MS2 run on BGaNP (No. 156) finished: density of states within about 0.2 eV of the Fermi energy = 0.113 states/eV per atom
vdW-DF-cx+U run on cobalt iridium fluoride CoIrF6 (No. 148), at 3 GPa finished: net spin moment = 0.51 μB per atom
HSE06 hybrid DFT run on Ni7Au intermetallic (No. 225) (remark: doubtful: the cells may be in different spin or electronic states, so their differences needn't come from the stated change; without LO-TO splitting) finished: highest Γ-point phonon frequency = 278 1/cm
mBEEF run on strontium bismuth sulfide SrBi2S6 (No. 162), -1% uniaxial strain along [1-100] finished: strain energy = 0.359 meV per atom, uniaxial normal stress (compression negative) = -0.378 GPa
r2SCAN meta-GGA run on TiNbAu intermetallic (No. 164) finished: lattice parameter along the a axis = 4.490 Å, lattice parameter c = 5.817 Å, ρ_calc = 11.04 g/cm³, average nearest-neighbor distance = 2.740 Å
DD-RSH-CAM run on Ag2Lu2O5Se2Sr3 (No. 139) finished: calculated energy band gap = 2.86 eV
sX-LDA run on Sr2Zn2OSe2F2 (I4/mmm), on the lattice of Ba2Zn2OSe2F2 finished: calculated energy band gap = 2.91 eV
DFT (PBEsol) run on titanium platinum germanide TiPtGe (No. 186) finished: cell volume per atom = 15.8 Å3/atom
MACE-MPA-0 (machine-learned potential) run on Li2CdSnBr6 (R3), -0.75% biaxial strain in the (10-10) plane finished: lowest ω_opt(Γ) (< 0 if imaginary) = 45.32 1/cm
HSE06 hybrid DFT run on Hf3ZrC2N2 (P4mm), on the lattice of Hf3TiC2N2 finished: calculated energy band gap = 0.00 eV
r2SCAN+SOC run on BaCaZn2Cd2 intermetallic (No. 164) finished: density of states within about 0.2 eV of the Fermi energy = 0.791 states/eV per atom
r2SCAN+SOC run on CdSeSn2Te2 (No. 5) finished: density of states within about 0.4 eV of the Fermi energy = 0.148 states/eV per atom
SevenNet-0 (machine-learned potential) run on BiOSe (No. 139) (remark: without LO-TO splitting) finished: highest Γ-point phonon frequency = 367 1/cm
r2SCAN meta-GGA run on NbP (I41md) finished: Debye temperature from elastic constants = 556.9 K
DFT (PBEsol) run on InP (I4/m) finished: lattice parameter along the a axis = 10.21 Å, lattice parameter c = 3.254 Å, ρ_calc = 5.707 g/cm³, average nearest-neighbor distance = 2.569 Å, d_min(In–first shell) = 2.887 Å, largest In–ligand distance in the first coordination shell = 3.254 Å; vs measured: InP (cubic, F-43m): density 4.79 g/cm³
HSE06 hybrid DFT run on ordered Ga0.4Al0.6N (No. 44), at 5 GPa finished: calculated energy band gap = 4.50 eV; vs measured: Ga0.4Al0.6N (alloy, P63mc): band gap 5.0 eV (film, 10 K, band-edge photoluminescence peak)
DFT (PBEsol) run on Ir2Ni intermetallic (No. 164), +1% uniaxial strain along [11-20] finished: net spin moment = 0.01 μB per atom
HSE06 hybrid DFT run on α-magnesium sulphate finished: calculated energy band gap = 7.88 eV
r2SCAN+D3(BJ) run on Mg2PSb3Si2 (No. 5) finished: E_form = -0.18 eV per atom
r2SCAN0+SOC run on Sr2AgAuAsPO8 (Amm2) finished: calculated energy band gap = 3.48 eV
r2SCAN+D3(BJ) run on V4Te7Se (P3m1) finished: degree of spin polarisation around EF = 53.46 %, max. atomic spin moment ms = 1.585 Bohr magnetons
vdW-DF-cx run on NaYRuH6 (F-43m), -1.6% biaxial strain in the (111) plane finished: strain energy = 2.309 meV per atom, average in-plane stress (σxx + σyy)/2 (tensile > 0) = -2.549 GPa
r2SCAN meta-GGA run on InAl3N3As (Pm) finished: ρ_calc = 4.597 g/cm³, average nearest-neighbor distance = 1.979 Å, lattice parameter along the a axis = 5.647 Å, b-axis length = 3.391 Å, lattice parameter c = 5.898 Å, ∠(a, c) of the conventional cell = 90.00 deg
r2SCAN meta-GGA run on Hg4Pb2S3Se3 (No. 1) finished: calculated energy band gap = 1.35 eV
r2SCAN meta-GGA run on zinc cadmium telluride ZnCd5Te6 (No. 146) finished: ρ_calc = 5.660 g/cm³, average nearest-neighbor distance = 2.760 Å, lattice parameter along the a axis = 7.926 Å, lattice parameter c = 22.54 Å, mean Zn-site bond distance (CN = 4) = 2.674 Å
PBEsol+D3(BJ) run on RbNa2BN2 (I4/mmm) finished: hole eff. mass (directional harmonic avg.) = 2.198 m_0, shear modulus (VRH average) = 19.36 GPa, Young's modulus (Voigt–Reuss–Hill average) = 51.77 GPa, C11 = 94.71 GPa, C12 = 26.24 GPa
rVV10 run on S5SeSn3 (No. 146) finished: lowest ω_opt(Γ) (< 0 if imaginary) = 64.46 1/cm
DFT (PBEsol) run on rubidium calcium magnesium fluoride Rb2CaMgF6 (No. 225) (remark: without LO-TO splitting) finished: highest Γ-point phonon frequency = 473 1/cm
r2SCAN meta-GGA run on strontium lanthanum palladium antimonide SrLaPd2Sb2 (No. 164) finished: cell volume per atom = 26.5 Å3/atom
r2SCAN+D3(BJ)-ATM run on francium gold selenide FrAuSe (No. 63) finished: electron band mass = 0.27 m_0
PET-OMat-S (machine-learned potential) run on MgS2Se2Zn3 (No. 38) finished: cell volume per atom = 22.6 Å3/atom
DFT (PBEsol) run on beryllium zinc cadmium selenide BeZn2CdSe4 (No. 111) finished: cell volume per atom = 22.2 Å3/atom